First-principles data

Crystal  Symmetry  Method  Remark  Result  measured
YCoC  P42/mmc  r²SCAN  -  maximum on-site magnetic moment 1.34 μ_B; μ_0M_s 0.00 T; magnitude of the spin polarization at the Fermi level 0.00 %; energy of the lowest non-ferromagnetic order relative to the ferromagnetic state -70 meV per magnetic atom  -
GaMg12P3N4  P4/mmm  r²SCAN  -  maximum on-site magnetic moment 0.10 μ_B; μ_0M_s 0.02 T; magnitude of the spin polarization at the Fermi level 77 %  -
Ni2Co3Fe  P-62m  r²SCAN  -  maximum on-site magnetic moment 2.93 μ_B; μ_0M_s 1.69 T; magnitude of the spin polarization at the Fermi level 66 %; energy of the lowest non-ferromagnetic order relative to the ferromagnetic state 118 meV per magnetic atom  -
Lu3HfV3OsB16  Pm  HSE06  -  maximum on-site magnetic moment 1.01 μ_B; μ_0M_s 0.04 T  -
ZnCu5O8  I-4m2  r2SCAN+U  -  maximum on-site magnetic moment 0.98 μ_B; μ_0M_s 0.00 T  -
Ti4O3N  Pm-3m  r²SCAN  -  maximum on-site magnetic moment 0.71 μ_B; μ_0M_s 0.04 T; magnitude of the spin polarization at the Fermi level 1 %  -
Al2Ca3SrGe2O12  Pm  r2SCAN+rVV10  the magnetic order is undecided  maximum on-site magnetic moment 0.17 μ_B; μ_0M_s 0.10 T; magnitude of the spin polarization at the Fermi level 47 %; energy of the lowest non-ferromagnetic order relative to the ferromagnetic state 1 meV per magnetic atom  -
Fe7Si6  R-3  r²SCAN  the magnetic order is undecided  maximum on-site magnetic moment 3.01 μ_B; μ_0M_s 0.19 T; magnitude of the spin polarization at the Fermi level 16 %; energy of the lowest non-ferromagnetic order relative to the ferromagnetic state -4 meV per magnetic atom  -
V4Ti2O9  P-3c1  r2SCAN+U  -  maximum on-site magnetic moment 1.85 μ_B; μ_0M_s 0.00 T; energy of the lowest non-ferromagnetic order relative to the ferromagnetic state -83 meV per magnetic atom  -
Gd3AsO3  C2/m  r²SCAN  -  maximum on-site magnetic moment 6.85 μ_B; μ_0M_s 0.00 T; energy of the lowest non-ferromagnetic order relative to the ferromagnetic state -6 meV per magnetic atom  -
CoMnB2  Pmn21  r²SCAN  the magnetic order is undecided  maximum on-site magnetic moment 2.23 μ_B; μ_0M_s 0.00 T; magnitude of the spin polarization at the Fermi level 0.00 %; energy of the lowest non-ferromagnetic order relative to the ferromagnetic state -3 meV per magnetic atom  Co0.5Mn0.5B (alloy, Pnma): saturation moment per atom = 0.4245 μB (VSM)
RhFeMgO4  Imma  r2SCAN+U  -  maximum on-site magnetic moment 3.74 μ_B; μ_0M_s 0.00 T; energy of the lowest non-ferromagnetic order relative to the ferromagnetic state -20 meV per magnetic atom  RhFeMgO4 (spinel, Fd-3m): saturation moment per atom = 0.109 μB (polycrystal)
η-Mn3N2  I4/mmm  r²SCAN  -  maximum on-site magnetic moment 3.39 μ_B; μ_0M_s 0.00 T; magnitude of the spin polarization at the Fermi level 0.00 %; energy of the lowest non-ferromagnetic order relative to the ferromagnetic state -263 meV per magnetic atom  ordered moment = 3.4 μB (for Mn, 11 K, neutron powder diffraction)
Ti2FeMnO6  R3  HSE06  -  maximum on-site magnetic moment 4.15 μ_B; μ_0M_s 0.11 T; energy of the lowest non-ferromagnetic order relative to the ferromagnetic state -28 meV per magnetic atom  -
Gd2Ba2O5  P4mm  r²SCAN  -  maximum on-site magnetic moment 6.80 μ_B; μ_0M_s 0.00 T; energy of the lowest non-ferromagnetic order relative to the ferromagnetic state -2 meV per magnetic atom  -
Cs3Ge  C2  r²SCAN  -  maximum on-site magnetic moment 0.09 μ_B; μ_0M_s 0.00 T; magnitude of the spin polarization at the Fermi level 0.00 %  -